First-principles data

Ba3GeO4 (space group Pmn21)
functional: HSE06
calculated smallest direct gap: 3.50 eV
calculated fundamental gap including spin–orbit effects: 3.49 eV
crystallographic density Dx: 5.55 g/cm³
ΔE vs. competing phases: 128 meV/atom

CH2ON4 (space group P41212)
functional: HSE06
calculated smallest direct gap: 5.94 eV

melilite-type Sr2MgSi2O7
functional: r2SCAN
calculated smallest direct gap: 5.54 eV

NiSeO4 (space group Cmcm)
functional: HSE06
calculated smallest direct gap: 4.77 eV

ErCuSe2 (space group P3m1)
functional: r²SCANh
remark: 4f levels left out
calculated smallest direct gap: 2.48 eV
calculated fundamental gap including spin–orbit effects: 1.93 eV

Sr2Si5N8 (space group Pmn21)
functional: HSE06
calculated smallest direct gap: 4.50 eV
experiment: optical gap = 4.4 eV (approximate, reflection spectrum)

RuGa2 (space group Fddd)
functional: HSE06
calculated smallest direct gap: 1.50 eV
calculated fundamental gap including spin–orbit effects: 0.58 eV
experiment: optical gap = 0.85 eV (298 K)

Gd2Ti2O5Te2 (space group I4/mmm)
functional: HSE06
calculated smallest direct gap: 0.29 eV
crystallographic density Dx: 6.00 g/cm³
ΔE vs. competing phases: 33 meV/atom

Sr4Nb2O9 (space group P-3c1)
functional: HSE06
calculated smallest direct gap: 5.44 eV

HoAgTe2 (space group P-421m)
functional: HSEsol
remark: 4f levels left out
calculated smallest direct gap: 1.46 eV
calculated fundamental gap including spin–orbit effects: 1.23 eV

Ba2TeBr2 (space group P-3m1)
functional: HSE06
calculated smallest direct gap: 3.87 eV

SrLa2O4 (space group Cmce)
functional: HSE06
calculated smallest direct gap: 4.34 eV
crystallographic density Dx: 5.39 g/cm³
ΔE vs. competing phases: 197 meV/atom

AlAsO3 (space group R-3)
functional: HSE06
calculated smallest direct gap: 6.14 eV
calculated fundamental gap including spin–orbit effects: 5.54 eV
crystallographic density Dx: 3.43 g/cm³
ΔE vs. competing phases: -6 meV/atom

HgGaON (space group Pca21)
functional: HSE06
calculated smallest direct gap: 1.90 eV
crystallographic density Dx: 8.94 g/cm³
ΔE vs. competing phases: 498 meV/atom

ZnAlSbTe (space group R3m)
functional: HSE06
calculated smallest direct gap: 2.01 eV

RbGeIO6 (space group P312)
functional: r2SCAN
calculated smallest direct gap: 3.55 eV
calculated fundamental gap including spin–orbit effects: 3.45 eV

CuZnGaSe3 (space group Cm)
functional: HSE06
calculated smallest direct gap: 1.16 eV
calculated fundamental gap including spin–orbit effects: 1.13 eV
crystallographic density Dx: 5.35 g/cm³
ΔE vs. competing phases: 15 meV/atom

spinel MnO2
functional: r²SCAN+U
calculated smallest direct gap: 2.39 eV
experiment: MnO2 (P42/mnm): band gap = 0.26 eV (powder)

NaMgBO3 (space group C2/c)
functional: HSE06
calculated smallest direct gap: 5.54 eV
crystallographic density Dx: 2.94 g/cm³
ΔE vs. competing phases: 3 meV/atom

ordered In0.5Ga0.5N (space group I-42d)
functional: HSE06
calculated smallest direct gap: 1.50 eV
experiment: In0.5Ga0.5N (alloy, wurtzite, P63mc): band gap = 1.75 eV (film, 295 K, optical absorption)

CaCo2Tc2O8 (space group Imm2)
functional: r²SCAN+U
calculated smallest direct gap: 0.28 eV
calculated fundamental gap including spin–orbit effects: 0.27 eV

Al6C3N2 (space group R-3m)
functional: HSE06
calculated smallest direct gap: 1.27 eV

Cu2InAlTe4 (space group I-4)
functional: HSE06
calculated smallest direct gap: 1.56 eV
crystallographic density Dx: 5.56 g/cm³
ΔE vs. competing phases: 3 meV/atom

hexagonal CrSi2
functional: HSE06
calculated smallest direct gap: 1.61 eV
experiment: smallest direct gap = 0.67 eV (optical absorption)